DFT results

CsTlNi2Cr3O12 (space group P2_13), temperature: 300 | Boltzmann equation in r2SCAN+U | r2SCAN+U average phonon linewidth-to-frequency ratio at 300 K 8.1 %
MgSb3 (space group Im-3m) | r2SCAN+rVV10 | shear modulus G 17 GPa | Young's modulus 45 GPa
HfTaN3 (space group Pnma) | HSE06+D3 | ΔH_f -1.45 eV atom⁻¹
NdLuSc2O6 (space group Pmc2_1) | DFT (r2SCAN) | bulk modulus B_0 176 GPa
DyBiSbAsSe6 (space group P21/m) | r2SCAN+rVV10 (remark: 4f levels left out) | computed min. direct gap 0.47 eV
NaAu4Ga2 (space group P2_1/c) | r2SCAN+rVV10 | bulk modulus B_0 97 GPa
NaCdBS3 (space group Cc), wavelength: 1550 | crystal optics for second-harmonic generation (r2SCAN's bands, shifted to HSE06's gap) | walk-off angle along the optimal phase-matching direction at 1550 nm 6.2 degrees | birefringence at 1550 nm 0.272 | shortest phase-matched second-harmonic wavelength 342 nm
SrCaVMoO6 (space group P2_1) | DFT (r2SCAN) | ρ_calc 5.27 g/cm3 | ΔE vs. competing phases 28 meV/atom | atomisation energy per atom 5.95 eV atom⁻¹ | density of states at the Fermi level 0.20 per eV per atom
NaCuAl2Te4 (space group I-4) | DD-RSH-CAM with spin-orbit coupling | computed band gap 2.62 eV
Nb2Si3As (space group P4/nmm) | DFT (r2SCAN) | ΔH_f -0.52 eV atom⁻¹
Nd2BiO2 (space group I4/mmm) | DFT (PBEsol) (remark: 4f moments left out) | magnetic moment per atom 0.00 μB/atom
siliceous ferrierite (SiO2) (space group Immm) | a fit to the RPA's screening (on r2SCAN's bands) | screening parameter 1.25 Å⁻¹
CuSbTeS (space group Pnma) | hybrid DFT (HSE06) | ΔH_f -0.20 eV atom⁻¹
In4Sn (space group R-3m) | r2SCAN+rVV10 | net transport spin polarization along the majority-spin direction 0.00 % | Fermi velocity (RMS average) 13.75 10⁵ m/s | smallest unscreened plasma frequency for any polarisation direction 9.34 eV | ρ_0λ 7.8 10⁻¹⁶ Ω m² | resistivity–mean free path product along the most favorable axis 7.5 10⁻¹⁶ Ω m² | resistivity × electron MFP, worst axis 8.4 10⁻¹⁶ Ω m²
LiC5 (space group Cmmm), spin-orbit: if heavy | linear response in r2SCAN | electron-phonon interaction constant λ 0.42
Mg2AlTaO6 (space group R3), temperature: 300 | Boltzmann equation in PET-MAD, on a structure that the potential relaxed and DFT didn't | average κ_L at 300 K (MLIP, BTE) 8.48 W/m·K | MLIP-BTE lattice thermal conductivity κ_L in the best-conducting direction at 300 K 8.82 W/m·K | smallest principal value of the MLIP-based BTE lattice thermal conductivity tensor at 300 K 7.80 W/m·K | max-to-min anisotropy ratio of the phonon thermal conductivity at 300 K from BTE calculations with a machine-learned force field 1.13 | orientation-averaged phonon thermal conductivity at 300 K excluding phonon-isotope scattering (BTE with MLIP force constants) 8.53 W/m·K | average phonon linewidth-to-frequency ratio at 300 K from the Boltzmann transport equation with a machine-learned interatomic potential 1.41 %
Fe2Mo3O8 (space group P63mc) | DFT (r2SCAN) | largest local moment 3.52 μB | volume magnetization μ_0M 0.00 T | absolute value of the spin polarization at E_F 0.00 % [experiment: ordered moment = 4.6 μB (for Fe, 4.2 K, neutron powder diffraction)]
Li3Cu12Si4 (space group I-43d) | DFT (r2SCAN) | ΔH_f -0.14 eV atom⁻¹
ScRh2Ga9(103) (space group I4/m) | DFT (r2SCAN) (remark: perhaps lowered by a distortion) | surface energy 0.92 J m-2
Ni4O3(O2) (space group R-3m) | r2SCAN+U | shear modulus G 92.9 GPa | Young's modulus 242 GPa
CsNb2O6 (space group Fd-3m) | DFT (r2SCAN) | atomic volume 16.3 Å³/atom
NaAuSb2 (space group Pna21) | hybrid DFT (HSE06) | magnetic moment per atom 0.00 μB/atom
Tl4CdNb2O8 (space group C2) | r2SCAN with independent particles and HSE06's gap, where absorption reaches 1 per μm (remark: by direct transitions alone, 0.11 eV above the indirect gap) | photon energy at which the absorption coefficient reaches 1 μm⁻¹ 3.74 eV
SrPb4Se5(130) (space group I4/m) | r2SCAN+rVV10 | surface energy 0.37 J m-2
Cu11CoIn4S16 (space group P-4m2) | r2SCAN+rVV10 | largest local moment 2.08 μB | volume magnetization μ_0M 0.05 T | absolute value of the spin polarization at E_F 1 % | E(lowest non-FM order) − E(FM) 21 meV per magnetic atom
K3TeSeSBr (space group Pm) | DFT (r2SCAN) | bulk modulus B_0 16 GPa
LiSrO (space group P4/nmm) | r2SCAN, for the best-conducting or the mean polarisation | lowest plasmon energy ħω_p (highest-conductivity or averaged polarization) 2.10 eV
Sr21La6O26 (space group Immm) | DFT (r2SCAN) | shear modulus G 57 GPa | Young's modulus 142 GPa
SrCaMn2Bi2H2 (space group Pmma) | hybrid DFT (HSE06) | computed band gap 0.76 eV
double perovskite tricalcium tungstate, temperature: 300 | hybrid DFT (HSE06) | largest principal value of the lattice thermal conductivity tensor at 300 K (HSE06, phonon BTE) 2.49 W/m·K | Tr(κ_L)/3 of the isotope-pure crystal at 300 K from the phonon Boltzmann equation with HSE06 2.39 W/m·K | relative contribution of four-phonon processes to the scattering of heat-carrying modes at 300 K, from the Boltzmann transport equation with HSE06 19.3 % | phonon mean free path at 50% cumulative lattice thermal conductivity at 300 K (BTE, HSE06) 15.4 nm | aa component of the lattice thermal conductivity tensor at 300 K (phonon Boltzmann equation, DFT-HSE06) 2.34 W/m·K | bb component of the lattice thermal conductivity tensor at 300 K (BTE with HSE06 force constants) 2.33 W/m·K
2H-tungsten disulphide (space group P6_3/mmc), temperature: 300 | Boltzmann equation in r2SCAN+rVV10 | r²SCAN+rVV10 κ_l,avg at T = 300 K 132.5 W/m·K | minimum over directions of the lattice thermal conductivity κ_l at 300 K from r2SCAN Boltzmann transport 1.90 W/m·K | r2SCAN Boltzmann-transport lattice thermal conductivity anisotropy (highest/lowest direction) at 300 K 104.29 | average frequency-normalised phonon linewidth at 300 K (Boltzmann transport, r2SCAN) 0.10 % | coherence fraction κ_C/(κ_P + κ_C) at 300 K from r2SCAN BTE calculations 0.00 % [experiment: thermal conductivity = 53 W/(m K) (bilayer)]
ferroferric oxide (space group P4_1) | r2SCAN+U | bulk modulus B_0 188 GPa [experiment: Fe3O4 (magnetite, Fd-3m): bulk modulus = 183 GPa (static compression)]